* MgAl15Hf7AsO40 (space group Pm): r2SCAN0 energy of formation -3.33 eV per atom
* Th3P4-type La3Se4: r²SCAN energy of formation -2.30 eV per atom [observed: formation enthalpy = -1340 kJ/mol (298 K)]
* Pb(CO3)2 (space group Pa-3): r²SCAN energy of formation -1.22 eV per atom
* Co17Ag20GaGe3 (space group P-3): r²SCAN energy of formation 0.06 eV per atom